{"formula": "ZnScSe2", "sg": "P4/mmm, No. 123", "xc": "HISS", "theoretical band gap [eV]": 0.00}
{"formula": "Cd4SSe2Te", "sg": "Amm2", "xc": "MS0", "remark": "doubtful: it includes the strain energy of another functional's geometry", "formation energy per atom [eV atom⁻¹]": -0.56}
{"formula": "NaLiTe", "sg": "F-43m, No. 216", "xc": "AK13", "mh* (harmonic average over directions) [mₑ]": 1.076}
{"formula": "CsYSeTe", "sg": "R3m", "xc": "DFT (PBEsol)", "lowest optical phonon frequency at Γ (imaginary shown as negative) [1/cm]": 55.25, "average ε∞": 6.496, "directionally averaged long-wavelength refractive index": 2.549, "birefringence n∥ − n⊥ relative to the optic axis": -0.307}
{"formula": "NaSrScF6", "sg": "P312, No. 149", "xc": "HSE06 hybrid DFT", "remark": "doubtful: two programs disagree under PBEsol", "theoretical lowest direct band-gap energy E_dir [eV]": 9.331}
{"formula": "LaMoN3", "sg": "Pmc21", "case": "+1.6% uniaxial strain along [010], other dimensions held", "xc": "mTASK", "theoretical lowest direct band-gap energy E_dir [eV]": 2.055}
{"formula": "CaPb4Se2S3", "sg": "C2/m, No. 12", "xc": "DFT (PBEsol)", "theoretical band gap [eV]": 0.90}
{"formula": "ScTaO4 (scandium tantalate)", "sg": "I41md, No. 109", "xc": "HSE06 hybrid DFT", "theoretical band gap [eV]": 4.81}
{"formula": "Ba3Sc2Cu2O5S2", "sg": "I4/mmm, No. 139", "case": "-2.25% [001] uniaxial strain, lateral dimensions fixed", "xc": "HSE06 hybrid DFT", "theoretical band gap [eV]": 2.96, "measured": "unstrained Ba3Sc2Cu2O5S2 (I4/mmm): band gap 3.24 eV (powder, diffuse reflectance)"}
{"formula": "Ru2CuNi", "sg": "P4mm", "xc": "SCAN", "formation energy per atom [eV atom⁻¹]": 0.17}
{"formula": "WNi2", "sg": "Immm, No. 71", "case": "using the WPt2 cell parameters", "xc": "OFR2", "DOS near EF (about ±0.2 eV) [states/eV per atom]": 0.813, "mean Fermi speed [10⁵ m/s]": 3.382}
{"formula": "ordered Mg0.5Zn0.5Se", "sg": "R3m, No. 160", "xc": "SevenNet-l3i5 (machine-learned potential)", "G_VRH [GPa]": 16.58, "Young's modulus (Voigt–Reuss–Hill average) [GPa]": 44.54, "single-crystal elastic constant C11 [GPa]": 73.78, "single-crystal elastic constant C12 [GPa]": 35.11, "single-crystal elastic constant C13 [GPa]": 31.62, "single-crystal elastic constant C33 [GPa]": 81.89}
{"formula": "Rh2PdZn3", "sg": "P4/mmm, No. 123", "case": "under an applied pressure of 4 GPa", "xc": "r2SCAN meta-GGA", "lowest optical phonon frequency at Γ (imaginary shown as negative) [1/cm]": 109.7}
{"formula": "B2AlP2As", "sg": "I-4m2", "xc": "PET-OMat-S (machine-learned potential)", "single-crystal elastic constant C44 [GPa]": 96.28, "Poisson's ratio νH in the Hill approximation": 0.217, "estimated Vickers hardness (empirical correlation) [GPa]": 12.36, "polycrystalline longitudinal elastic wave velocity vl [km s⁻¹]": 8.221, "polycrystalline transverse sound velocity [km s⁻¹]": 4.942, "Debye temperature derived from elastic moduli [K]": 655.3}
{"formula": "TaMnIrTl", "sg": "F-43m, No. 216", "xc": "DFT (PBEsol)", "theoretical band gap [eV]": 0.00}
{"formula": "Mg6Si2N", "sg": "Fm-3m, No. 225", "xc": "LAK", "DOS near EF (about ±0.2 eV) [states/eV per atom]": 0.415}
{"formula": "Zr3Te4", "sg": "R-3m, No. 166", "xc": "vdW-DF-C09", "remark": "doubtful: it includes the strain energy of another functional's geometry", "formation energy per atom [eV atom⁻¹]": -0.70}
{"formula": "YTaGa", "sg": "P4/nmm, No. 129", "case": "using the ScTaGa cell parameters", "xc": "r2SCAN meta-GGA", "e-ph resistivity at room temperature (I ∥ ab) [μΩ cm]": 21.74, "c-axis resistivity due to electron-phonon scattering at room temperature [μΩ cm]": 78.68, "EPC constant λ": 0.355, "electron mean free path at room temperature [nm]": 6.381}
{"formula": "Ti2CAs", "sg": "R3m, No. 160", "xc": "DFT (PBEsol)", "direction-averaged ρλ [10⁻¹⁶ Ω m²]": 10.17, "ρλ perpendicular to the c-axis [10⁻¹⁶ Ω m²]": 11.13, "ρ0 × λ (∥ c) [10⁻¹⁶ Ω m²]": 8.671, "Poisson's ratio νH in the Hill approximation": 0.307, "polycrystalline longitudinal elastic wave velocity vl [km s⁻¹]": 6.925, "polycrystalline transverse sound velocity [km s⁻¹]": 3.658}
{"formula": "HfTiCu", "sg": "I4mm, No. 107", "case": "+3% [100] uniaxial strain, lateral dimensions fixed", "xc": "r2SCAN meta-GGA", "remark": "without LO-TO splitting", "highest phonon wavenumber at q = 0 (without LO–TO splitting) [1/cm]": 239}
{"formula": "MoP (molybdenum phosphide)", "sg": "P-6m2, No. 187", "case": "biaxial ε∥ = -2%, (11-20) plane", "xc": "PET-OMat-S (machine-learned potential)", "remark": "without LO-TO splitting", "highest phonon wavenumber at q = 0 (without LO–TO splitting) [1/cm]": 420, "measured": "unstrained MoP (P-6m2): highest zone-centre phonon 409 cm⁻¹ (single crystal, Raman at room temperature)"}
{"formula": "LaPdP", "sg": "P-6m2, No. 187", "xc": "HSE06 hybrid DFT", "theoretical band gap [eV]": 0.00}
{"formula": "YGaAl2N4", "sg": "Pmm2, No. 25", "case": "using the ScGaAl2N4 cell parameters", "xc": "HSE06+BSE", "binding energy E_bind of the lowest momentum-direct exciton [eV]": 0.368, "BSE refractive index at 589 nm": 2.426}
{"formula": "KTlGeCl6", "sg": "F-43m, No. 216", "xc": "LDA+SOC", "G_VRH [GPa]": 12.91, "Young's modulus (Voigt–Reuss–Hill average) [GPa]": 33.25, "single-crystal elastic constant C11 [GPa]": 37.00, "single-crystal elastic constant C12 [GPa]": 20.60, "single-crystal elastic constant C44 [GPa]": 17.50}
{"formula": "TlInPbBr2I2", "sg": "Cm, No. 8", "xc": "PET-MAD-S 1.6 (machine-learned potential)", "G_VRH [GPa]": 5.61, "Young's modulus (Voigt–Reuss–Hill average) [GPa]": 14.94, "highest Γ-point phonon frequency of the simulation cell [1/cm]": 120.5, "E_mix (ref. In2PbBr2I2 and Tl2PbBr2I2, both C2/m) [meV/atom]": 0.254, "Poisson's ratio νH in the Hill approximation": 0.331, "polycrystalline longitudinal elastic wave velocity vl [km s⁻¹]": 1.974}
{"formula": "CdGa4P4Se", "sg": "R3m, No. 160", "xc": "DFT (PBEsol)", "lowest optical phonon frequency at Γ (imaginary shown as negative) [1/cm]": 35.38}
{"formula": "RhCuTe4", "sg": "P2/m, No. 10", "case": "under an applied pressure of 2 GPa", "xc": "MACE-MPA-0 (machine-learned potential)", "remark": "without LO-TO splitting", "highest phonon wavenumber at q = 0 (without LO–TO splitting) [1/cm]": 204}
{"formula": "BaLaCuS2Se", "sg": "Cmcm, No. 63", "xc": "vdW-DF2", "formation energy per atom [eV atom⁻¹]": -1.87}
{"formula": "NbAsP", "sg": "C2/m", "xc": "DFT-LDA", "formation energy per atom [eV atom⁻¹]": -0.70}
{"formula": "Te2O2I7F", "sg": "P1", "xc": "HSE06 hybrid DFT", "theoretical lowest direct band-gap energy E_dir [eV]": 2.013}
{"formula": "SrAg4Sb2", "sg": "R-3m, No. 166", "case": "+3% axial strain in the [11-20] direction", "xc": "HSE06 hybrid DFT", "theoretical band gap [eV]": 0.00}
{"formula": "Al4GaN5", "sg": "Immm", "case": "-3.6% biaxial strain in the (001) plane", "xc": "r2SCAN meta-GGA", "remark": "without LO-TO splitting", "highest phonon wavenumber at q = 0 (without LO–TO splitting) [1/cm]": 832}